DFT results

* Ga3AlN2As2 (Pm), +2% biaxial strain in the (001) plane: r2SCAN calculated energy gap 0.00 eV
* Ag4In3 (I4/mmm), at 5 GPa: r2SCAN cell volume per atom 19.0 Å³/atom
* stannite Cu₂ZnSiTe₄ (I4̄2m, No. 121), +0.8% biaxial strain in the (001) plane: M06-HF calculated minimum direct band gap 5.976 eV [experimental value: unstrained Cu2ZnSiTe4 (stannite, I-42m): band gap 1.47 eV (300 K, direct)]
* Ca2Ag2STeF2 (P4mm): HSE12s calculated minimum direct band gap 1.792 eV
* orthorhombic NbCo₆Ag₅ (Cmmm, No. 65): HISS calculated energy gap 0.00 eV
* triclinic CaTiSiGeO₇ (P1, No. 1): PBEsol (remark: doubtful) effective mass of electrons 4.42 m₀
* rhombohedral Mg₇Se₅Te₂ (R3m, No. 160): r2SCAN ΔEf -1.33 eV/atom
* MgCoNi3O8 (R-3m): HSE06 DOS near EF (about ±0.4 eV) 0.359 states/eV per atom
* monoclinic Ba₄Au₂SbP (P2/m, No. 10), on the lattice of Ba4Au2AsP: PBEsol bulk modulus 33 GPa
* trigonal CuGeF₆ (P3̄, No. 147): r2SCAN (remark: doubtful) D_calc 4.293 g/cm3, average nearest-neighbour interatomic distance 1.851 Å, lattice constant a 4.950 Å, lattice parameter c 13.68 Å
* zinc blende MgSe (F4̄3m, No. 216), -3% biaxial strain in the (001) plane: LDA strain energy Es 6.688 meV per atom, mean in-plane stress σ∥ (positive = tensile) -1.471 GPa
* AgInAl2Te4 (I-4): AM05 calculated energy gap 0.00 eV
* Fe3Co2Pd (P-3m1): MACE-MPA-0 (machine-learned potential) bulk modulus 190 GPa
* hexagonal Hg₂NI (P6₃/mmc, No. 194), on the lattice of Hg2NBr: PBEsol effective mass of electrons 0.24 m₀
* orthorhombic WSi₂ (Pnma, No. 62), +1.6% biaxial strain in the (001) plane: PET-OMat-S (machine-learned potential) cell volume per atom 14.7 Å³/atom [experimental value: unstrained WSi2 (I4/mmm): volume 13.48 Å³/atom (diffraction)]
* BaAl2Ga2O7 (P63/m), at 4.5 GPa: HSE06 lattice constant a 4.969 Å, lattice parameter c 13.34 Å, D_calc 5.156 g/cm3, average nearest-neighbour interatomic distance 1.872 Å
* orthorhombic perovskite SrMoO₃ (Imma, No. 74), +0.8% biaxial strain in the (001) plane: LDA calculated energy gap 0.00 eV
* tetragonal Au₄Ge (I4̄2m, No. 121): HSE06 (remark: doubtful: it includes the strain energy of another functional's geometry) ΔEf 0.07 eV/atom
* rhombohedral Zn₅S₂Se₂Te (R3m, No. 160): PBEsol ΔEf -0.40 eV/atom
* Ba2UMnS6 (Fm-3m), +1.5% uniaxial strain along [110]: r2SCAN cell volume per atom 25.2 Å³/atom
* SrMgGa4 (P6/mmm): r2SCAN ΔEf -0.36 eV/atom
* rhombohedral ScCuS₂ (R3̄m, No. 166): HSE06 ΔEf -1.44 eV/atom
* orthorhombic MgSbF₅ (Immm, No. 71): v2-sregTM (remark: doubtful) hole conductivity effective mass (directional harmonic mean) 1.948 m₀
* monoclinic SrCaPd₂Al₄Si₂ (C2, No. 5): AM05 DOS near EF (about ±0.2 eV) 0.299 states/eV per atom